Simulation summary

Q: What does MACE-MPA-0 (machine-learned potential) give for ordered Si0.125Ge0.875 (#215) (+2% equibiaxial strain in (110), other strain components zero) (remark: without LO-TO splitting)?
A: The highest-frequency Γ mode without LO–TO splitting is 321 cm-1.

Task: estimate the PET-OMat-S (machine-learned potential) result for famatinite-type Cu3AsSe4 (+1.5% [001] uniaxial strain).
Answer: energy difference ΔE with respect to the unstrained lattice 0.615 meV per atom and uniaxial stress (+ tensile, − compressive) 0.600 GPa

Task: estimate the SCAN result for ordered Ga0.5Al0.5P0.75As0.25 (#38) (remark: doubtful: the result may have an error that comes from the set-up or the analysis).
Answer: electron band mass 0.29 m0

Q: What does DFT-PBEsol give for NbCo2Pt (#123) (-2% [110] uniaxial strain)?
A: The mean lateral strain ε_lat is 0.553 %.

Q: What does DFT (LDA) give for AlInGa6P2As6 (Cm) (+1.5% shear strain between [100] and [010])?
A: The energy difference ΔE with respect to the unstrained lattice is 0.737 meV per atom and the shear stress component is 0.706 GPa.

Q: What does DFT-PBEsol give for chalcopyrite magnesium germanium diarsenide?
A: The bulk modulus B is 57 GPa.

Q: What does DFT (LDA) give for Ba2TiRuO6 (#123) ((100) biaxial strain, ε = +1.5%)?
A: The density of electronic states g(E) within roughly 0.2 eV on either side of the Fermi level is 0.411 states/eV per atom.

Task: estimate the TPSS result for TaWCo6 (#123).
Answer: density of electronic states g(E) within roughly 0.2 eV on either side of the Fermi level 0.916 states/eV per atom

Task: estimate the DFT-PBEsol result for Ba2SnZrO6 (#123).
Answer: formation energy -2.90 eV atom⁻¹

Task: estimate the DFT (LDA) result for Ba2SrWO6 (#148) (+1% strain along [0001], no Poisson relaxation).
Answer: calculated Eg 2.92 eV

Task: estimate the revPBE result for CsTlI3 (#221).
Answer: density of electronic states g(E) within roughly 0.2 eV on either side of the Fermi level 0.291 states/eV per atom

Task: estimate the SCAN result for B2 NbRu (#221).
Answer: volume per atom 15.7 Å3/atom
In experiments on NbRu (Pm-3m), the volume is 16.14 Å³/atom (diffraction).

Q: What does DFT-PBEsol give for rocksalt zirconium(III) nitride?
A: The density of electronic states g(E) within roughly 0.2 eV on either side of the Fermi level is 0.340 states/eV per atom, the average vF is 10.05 10⁵ m/s, the direction-averaged ωp is 8.739 eV and the mean ρ0 × λ over crystal directions is 6.696 10⁻¹⁶ Ω m².
Measurements on ZrN (Fm-3m) find a plasma energy of 7.66 eV (film, 295 K, Drude-Lorentz fit to published optical spectra).

Task: estimate the DFT-PBEsol result for TiCo6Al6 (P6/mmm).
Answer: density of electronic states g(E) within roughly 0.4 eV on either side of the Fermi level 1.108 states/eV per atom, spin polarization ratio near the Fermi energy -20.80 % and maximum atom-resolved spin moment 0.295 Bohr magnetons

Q: What does PBE0@PBE give for wurtzite zinc telluride ((0001) biaxial strain, ε = +3%)?
A: The calculated Eg is 2.56 eV.
In the lab, ZnTe (P63mc) shows a band gap of 2.3 eV (nanostructure, micro-photoluminescence of single nanowires at room temperature).

Q: What does WC give for InGa3Al2As6 (#156) (remark: doubtful: the gap is so narrow that the bands may be inverted)?
A: The hole eff. mass (directional harmonic avg.) is 0.103 m0.

Q: What does DFT-PBE give for Tl5RbCl5Br (Pmmm) (-1.6% biaxial strain in the (001) plane)?
A: The cell length a is 4.582 Å, the b-axis lattice constant is 6.530 Å, the c is 14.20 Å, the mass density is 5.331 g/cc, the mean distance to the closest neighbouring atom is 3.256 Å and the smallest first-neighbour distance of rubidium is 3.265 Å.

Task: estimate the DFT-PBEsol result for vacancy-ordered double perovskite cesium hexaiodohafnate (+3% equibiaxial strain in (110), other strain components zero) (remark: without LO-TO splitting).
Answer: highest-frequency Γ mode without LO–TO splitting 151 cm-1

Task: estimate the GFN1-xTB (tight binding) result for a sheet of W2Se3S (-2% biaxial strain in its plane).
Answer: energy difference ΔE with respect to the unstrained lattice 10.19 meV per atom and average in-plane stress σ2D (+ tensile, − compressive) -2.762 N/m

Q: What does DFT-r2SCAN give for SnSi2 (C2/m)?
A: The volume per atom is 24.2 Å3/atom.

Task: estimate the DFT-PBE result for PbZrO3 (Amm2) (+2% biaxial strain in the (001) plane).
Answer: energy difference ΔE with respect to the unstrained lattice 8.647 meV per atom and average in-plane stress (σxx + σyy)/2 (tensile > 0) 4.732 GPa

Task: estimate the DFT-PBEsol result for Cs2FBr (#127) (remark: without LO-TO splitting).
Answer: highest-frequency Γ mode without LO–TO splitting 203 cm-1

Q: What does DFT-PBEsol give for cubic diamond (carbon) (-1.5% [110] uniaxial strain)?
A: The energy difference ΔE with respect to the unstrained lattice is 4.841 meV per atom and the uniaxial stress (+ tensile, − compressive) is -18.21 GPa.

Task: estimate the DFT-PBEsol result for ordered Sr0.5Ba0.5F2 (#123).
Answer: electron band mass 0.54 m0

Q: What does DFT (LDA) give for lanthanum yttriate (#156) (remark: without LO-TO splitting)?
A: The highest-frequency Γ mode without LO–TO splitting is 504 cm-1.

Q: What does DFT-PBEsol give for RhCuAl2 (#123) (lattice parameters set to NiCuAl2 values)?
A: The density of electronic states g(E) within roughly 0.2 eV on either side of the Fermi level is 0.270 states/eV per atom and the average vF is 7.482 10⁵ m/s.

Task: estimate the DFT (LDA) result for PtSiCSn (#160).
Answer: calculated Eg 0.00 eV

Task: estimate the DFT (LDA) result for GeC3O8 (C2) (+2% uniaxial strain along [100]).
Answer: electron band mass 1.01 m0

Q: What does DFT-PBEsol give for AZTS (#82)?
A: The electron band mass is 0.08 m0.

Task: estimate the DFT-r2SCAN result for NbMoIr3Co3 (#6).
Answer: magnetic moment 0.37 μB/atom

Task: estimate the DFT-PBEsol result for ZrWSi4 (P2).
Answer: formation energy -0.51 eV atom⁻¹

Task: estimate the DFT-PBE result for Fe2Co2PtNi (#99) ((001) biaxial strain, ε = -1.2%).
Answer: volume per atom 12.1 Å3/atom